{"compound": "Sn5C", "space_group": "I-4m2", "method": "DFT-HSE06", "density of states within about 0.2 eV of the Fermi energy [states/eV per atom]": 0.262}
{"compound": "OsCsF6", "space_group": "R-3m", "system": "+1.2% shear, axes [1-100] and [11-20]", "method": "HSE12s", "remark": "without LO-TO splitting", "highest optical phonon frequency at Γ [1/cm]": 714}
{"compound": "Cu3La4Ge", "space_group": "Pmm2", "method": "DFT-PBEsol", "unit-cell edge length a [Å]": 4.148, "unit-cell parameter b [Å]": 4.291, "unit-cell parameter c [Å]": 10.83, "crystallographic density Dx [g/cm^3]": 7.053, "nearest-neighbor distance averaged over all atoms [Å]": 2.808, "minimum distance from La to its nearest neighbors [Å]": 3.027}
{"compound": "Y2Sc2InN5", "space_group": "Immm", "method": "PET-OMAD-S (machine-learned potential)", "lowest Γ-point phonon frequency excluding acoustic modes (imaginary reported as negative) [1/cm]": 87.97}
{"compound": "Ni7Co", "space_group": "Fm-3m", "method": "PET-OMat-S (machine-learned potential)", "lowest Γ-point phonon frequency excluding acoustic modes (imaginary reported as negative) [1/cm]": 141.0}
{"compound": "Al5P4As", "space_group": "I-4", "system": "under an applied pressure of 2 GPa", "method": "DFT-r2SCAN", "unit-cell edge length a [Å]": 8.652, "unit-cell parameter c [Å]": 5.472, "crystallographic density Dx [g/cm^3]": 2.706, "nearest-neighbor distance averaged over all atoms [Å]": 2.361, "minimum distance from As to its nearest neighbors [Å]": 2.426, "longest As bond length in the first coordination shell [Å]": 2.426}
{"compound": "AlAgSe2", "space_group": "P-4m2", "system": "biaxially strained by -1.5% in the (001) plane", "method": "PBEsol+D3(BJ)", "ΔE vs. the undeformed cell [meV atom⁻¹]": 1.969, "average in-plane stress (σxx + σyy)/2 (tensile > 0) [GPa]": -0.902}
{"compound": "HgS", "space_group": "R3m", "method": "DFT-PBEsol", "cell volume per atom [A^3/atom]": 25.4, "observed": "HgS (F-43m): volume 25.05 Å³/atom (diffraction)"}
{"compound": "RhNaRb2I6", "space_group": "P-3m1", "method": "r2SCAN+D3(BJ)", "enthalpy of formation [eV per atom]": -1.31}
{"compound": "V3Ti5", "space_group": "P4/mmm", "method": "r2SCAN-L", "density of states within about 0.2 eV of the Fermi energy [states/eV per atom]": 2.086}
{"compound": "Sn3CdZnO8", "space_group": "Cm", "method": "r2SCAN+D3(BJ)", "electron effective mass m* [m_e]": 0.25}
{"compound": "HfTiB4", "space_group": "Pmmm", "method": "r2SCAN+SOC", "density of states within about 0.2 eV of the Fermi energy [states/eV per atom]": 0.115}
{"compound": "NbRhAu", "space_group": "I4mm", "method": "DFT-PBEsol", "resistivity–mean free path product in the basal plane [10⁻¹⁶ Ω m²]": 13.06, "c-axis resistivity–mean free path product [10⁻¹⁶ Ω m²]": 12.78}
{"compound": "NaBaSeF", "space_group": "P4/nmm", "system": "on the lattice of NaBaTeF", "method": "G0W0+BSE", "real part of the complex refractive index at 589 nm with excitonic effects": 2.020}
{"compound": "Al2PtCu", "space_group": "Cmmm", "method": "DFT-PBEsol", "remark": "doubtful: it relaxed to a cell whose proportions differ from the given one's by over 8%; without LO-TO splitting", "highest optical phonon frequency at Γ [1/cm]": 320}
{"compound": "AlInScN3", "space_group": "P-3m1", "method": "DFT-r2SCAN", "remark": "without LO-TO splitting", "highest optical phonon frequency at Γ [1/cm]": 719}
{"compound": "In2S2Se", "space_group": "Imm2", "method": "DFT-r2SCAN", "enthalpy of formation [eV per atom]": -0.72}
{"compound": "ZnRb2Br4", "space_group": "I4/mmm", "method": "AM05", "cell volume per atom [A^3/atom]": 33.9, "observed": "ZnRb2Br4 (Pna21): volume 35.64 Å³/atom (diffraction)"}
{"compound": "ZnSbInS4", "space_group": "Imma", "method": "DFT-r2SCAN", "crystallographic density Dx [g/cm^3]": 4.511, "nearest-neighbor distance averaged over all atoms [Å]": 2.461, "unit-cell edge length a [Å]": 7.578, "unit-cell parameter b [Å]": 7.718, "unit-cell parameter c [Å]": 10.83, "avg. NN distance at the Sb site (6 neighbors) [Å]": 2.727}
{"compound": "VScO4", "space_group": "P2/c", "system": "uniaxially strained by -2.4% along [010]", "method": "r2SCAN+D3(BJ)-ATM", "ε(0)": 27.0}
{"compound": "Ni2RuTi", "space_group": "P4/mmm", "method": "MACE-MPA-0 (machine-learned potential)", "lowest Γ-point phonon frequency excluding acoustic modes (imaginary reported as negative) [1/cm]": 135.5}
{"compound": "MoZr4HfN6", "space_group": "P3m1", "method": "PET-MAD-S 1.6 (machine-learned potential)", "incompressibility [GPa]": 229}
{"compound": "PbSbO2F", "space_group": "P21/m", "method": "MS-PBEl", "electron effective mass m* [m_e]": 0.95}
{"compound": "Sr4S3Se", "space_group": "Pm-3m", "method": "DFT-PBEsol", "second-order elastic constant C44 [GPa]": 24.85, "ν_VRH": 0.233, "polycrystalline P-wave velocity [km s⁻¹]": 4.890, "polycrystalline transverse sound velocity [km s⁻¹]": 2.884, "Debye temperature ΘD from the average sound velocity [K]": 315.6}